Calculations on naquite (FeSi) (at 8 GPa) with PBE0 yield a calculated direct band gap of 1.959 eV. When FeSi (cubic FeSi (B20), P213) at ambient pressure is measured, the smallest direct gap is 0.07 eV (single crystal, 7 K, spectroscopic ellipsometry).
With LDA, we obtain for PdU₂C₂ in I4/mmm, No. 139 (remark: without LO-TO splitting) a highest phonon wavenumber at q = 0 (without LO–TO splitting) of 573 1/cm.
Calculations on PtFeSe₄ in P2₁/c, No. 14 with PBEsol (remark: doubtful) yield a volume per atom of 17.2 A^3/atom.
Calculations on AgMoZr₂ in P4/mmm, No. 123 with r2SCAN yield a calculated band gap of 0.00 eV.
With MGGAC, we obtain for LiRbTeBr₄Cl₂ in C2, No. 5 a calculated band gap of 3.15 eV.
With HSE06, we obtain for Co₄NbGe₃ in I4/mmm, No. 139 (remark: doubtful: it relaxed to a cell whose proportions differ from the given one's by over 8%) an enthalpy of formation of -0.13 eV/atom.
With r2SCAN, we obtain for Hf3C2Sb in P63/mmc (-1.5% biaxial strain in the (0001) plane) an out-of-plane strain normal to (0001) of 1.003 %.
With r2SCAN, we obtain for AuCoCaSi₂ in I4̄m2, No. 119 an enthalpy of formation of -0.48 eV/atom.
Calculations on Cu2Sb2O2SSe in P4mm with r2SCAN+D3(BJ) yield an enthalpy of formation of -0.71 eV/atom.
Calculations on Ir5Pd in P4/mmm (on the lattice of Pt5Pd) with r2SCAN yield a bulk elastic modulus of 234 GPa.
Calculations on Ta₃Si in I4̄, No. 82 with r2SCAN+SOC yield a N(E) within ~0.4 eV of EF of 0.597 states/eV per atom.
Calculations on PdMo in Pmma, No. 51 (+3% biaxial strain in the (100) plane) with r2SCAN yield a volume per atom of 15.6 A^3/atom.
Calculations on NbV4Rh5 in P4/mmm with MACE-MPA-0 (machine-learned potential) yield a bulk elastic modulus of 218 GPa.
Calculations on Cd₄GeSiO₈ in P2/m, No. 10 (on the lattice of Cd4SnSiO8) with PBEsol (remark: doubtful) yield a hole effective mass (harmonic mean over directions) of 4.582 m_e.
With N12, we obtain for Pb3STe2 in P-3m1 an enthalpy of formation of -0.34 eV/atom.
With HSE06, we obtain for MgKAsO₄ in I4̄, No. 82 a calculated direct band gap of 5.814 eV and a hole effective mass (harmonic mean over directions) of 5.488 m_e.
With PET-OMAD-S (machine-learned potential), we obtain for TlSe-type GaInSe₂ in I4/mcm, No. 140 (+1.6% uniaxial strain along [110]) a strain-induced change in total energy of 0.630 meV atom⁻¹ and an axial stress under uniaxial loading (tensile positive) of 0.503 GPa.
Calculations on W₂TiHfSi₄ in Pmmm, No. 47 with r2SCAN yield an enthalpy of formation of -0.14 eV/atom.
With rVV10, we obtain for nevskite (BiSe) in P3̄m1, No. 164 a volume per atom of 31.1 A^3/atom. When BiSe (Fm-3m) is measured, the volume is 26.87 Å³/atom (diffraction).
Calculations on Au12Sn3Sb in Fmm2 with TM yield a calculated band gap of 0.00 eV.
With r2SCAN, we obtain for Hg₂KPSe₄ in I222, No. 23 (remark: doubtful) a cell length b of 8.059 Å.
With PBEsol, we obtain for YScZnIn in P4/nmm a volume per atom of 21.8 A^3/atom.
With AM05, we obtain for InFeZr₂ in P4/mmm, No. 123 a N(E) within ~0.2 eV of EF of 0.801 states/eV per atom, a mean carrier speed at the Fermi energy of 2.945 10⁵ m/s, a near-EF spin polarization of 26.95 % and a highest spin magnetic moment among all atomic sites of 1.011 Bohr magnetons.
With WC, we obtain for Al₂NP in R3m, No. 160 (at 8 GPa) a volume per atom of 14.1 A^3/atom.
Calculations on PbPtMgLi in F4̄3m, No. 216 with r2SCAN yield a volume per atom of 17.9 A^3/atom.
With r2SCAN+D3(BJ)-ATM, we obtain for ZnRu₄Hf₃ in R3̄m, No. 166 (+2% biaxial strain in the (0001) plane) a volume per atom of 16.2 A^3/atom.
Calculations on Cd3HgSe4 in R3m with HSE06 yield a D_calc of 6.087 g/cc, a mean NN distance of 2.663 Å, an a of 4.352 Å, a lattice constant c of 42.60 Å and an average distance from the Hg site to its 4 nearest neighbors of 2.671 Å.
With HSEsol, we obtain for Fr₃HBr₂ in P3̄m1, No. 164 a volume per atom of 44.0 A^3/atom.
Calculations on CrGa₂TeO₈ in Cmmm, No. 65 (-1.2% biaxial strain in the (001) plane) with r2SCAN yield a longest Ga bond length in the first coordination shell of 1.990 Å and an out-of-plane strain normal to (001) of 0.761 %.
With rev-vdW-DF2, we obtain for Ga₂NiS₄ in C2/m, No. 12 (-4.5% biaxial strain in the (001) plane, other dimensions held) a mean NN distance of 2.262 Å, a shortest Ga–neighbor distance in the first coordination shell of 2.232 Å and a longest Ga bond length in the first coordination shell of 2.294 Å.
With r2SCAN, we obtain for LaY₃Ge₂Mo₂O₁₆ in C2, No. 5 (-1.5% biaxial strain in the (010) plane) a longest Ge bond length in the first coordination shell of 1.788 Å and an out-of-plane strain normal to (010) of 1.310 %.
With MS0, we obtain for Ga₂Tl₂S₃Se in R3m, No. 160 a calculated band gap of 0.49 eV.